MgSc2Al (Fm-3m) by DFT-r2SCAN -> electrical resistivity at 300 K 21.7 μΩ cm
MgTaCo2 (P4/mmm), under biaxial strain of +0.8% in the (001) plane by DFT (LDA) -> near-Fermi-level density of states (DOS, window half-width ≈ 0.2 eV) 0.925 states/eV per atom, average Fermi velocity 2.538 10⁵ m/s, spin polarization near the Fermi level 6.71 %, max. atomic spin moment m_s 0.157 μ_B
ZrSn2S4Se2 (Cm) by DFT (LDA) (remark: without LO-TO splitting) -> highest Γ-point phonon frequency 332 1/cm
Hf2TiPt9 (P-3m1) by vdW-DF-C09 (remark: doubtful: it includes the strain energy of another functional's geometry) -> energy of mixing ΔE_mix (reference states: TiPt3 and HfPt3, both in space group Pm-3m) 4.739 meV atom⁻¹
TiNb2Ga (P4/mmm) by vdW-DF-cx (remark: doubtful) -> average Fermi velocity 2.800 10⁵ m/s
Al5Sn (Cmmm) by DFT-PBEsol -> lowest ω_opt(Γ) (< 0 if imaginary) 40.08 1/cm
As2SnSe5 (P1), on the lattice of Sb2SnSe5 by PET-OMAD-S+D3(BJ) (machine-learned potential) (remark: without LO-TO splitting) -> highest Γ-point phonon frequency 261 1/cm
germanium monosulfide (P3m1), under biaxial strain of +1% in the (0001) plane by r²SCAN+rVV10 -> mean atomic volume 23.8 Å³ per atom; vs experimental value: unstrained GeS (Pnma): volume 20.48 Å³/atom (diffraction)
HfTi2Zn (P4/mmm) by WC -> near-Fermi-level density of states (DOS, window half-width ≈ 0.2 eV) 0.998 states/eV per atom
CsBa2TlI6 (R3) by DFT-PBEsol -> θ_D^el 69.73 K
Ba2ZnF6 (P-3m1), +0.75% uniaxial deformation along [0001] by SevenNet-0 (machine-learned potential) -> mean atomic volume 15.4 Å³ per atom
MgCdZn2Te3S (Cm) by SevenNet-0+D3(BJ) (machine-learned potential) -> ΔE_f -0.58 eV/atom
Sn5Ge4Si (R3m) by PBEsol+D3(BJ) -> ΔE_f 0.11 eV/atom
gamma-Si3N4 (Fd-3m), +1.6% uniaxial strain along [001] by DFT (LDA) -> strain energy E_s 2.718 meV atom⁻¹, tension-positive uniaxial stress 7.103 GPa
BaSnSeO6 (P312) by r²SCAN+D3(BJ) -> mean atomic volume 14.8 Å³ per atom
BAl3N2As2 (P3m1) by DFT-HSE06 -> lowest ω_opt(Γ) (< 0 if imaginary) -329.3 1/cm
RbKCdTe2 (I-4m2) by DFT-PBEsol -> mean atomic volume 37.5 Å³ per atom
W2AlGaS8 (Cm) by DFT-PBEsol -> ΔE_f -0.63 eV/atom
indium vanadate (Cmcm), +0.8% uniaxial deformation along [100] by PET-OMat-S+D3(BJ) (machine-learned potential) -> strain energy E_s 0.377 meV atom⁻¹, tension-positive uniaxial stress 1.194 GPa
IrPt3Rh4 (R-3m), under 4.5 GPa by HSE03 -> mean atomic volume 14.0 Å³ per atom
CsLiZnS2 (I-4m2) by r²SCAN+D4 -> calculated bandgap energy 3.14 eV
Ta3RuVN5 (P3m1) by DFT-PBEsol -> near-Fermi-level density of states (DOS, window half-width ≈ 0.2 eV) 0.393 states/eV per atom
CuPd2In3 (P-3m1) by DFT-PBEsol -> ΔE_f -0.33 eV/atom
Be2Zn3CdSe2Te4 (C2), -2% uniaxial deformation along [100] by DFT-HSE06 -> longest Be bond length in the first coordination shell 2.464 Å, average transverse strain 0.693 %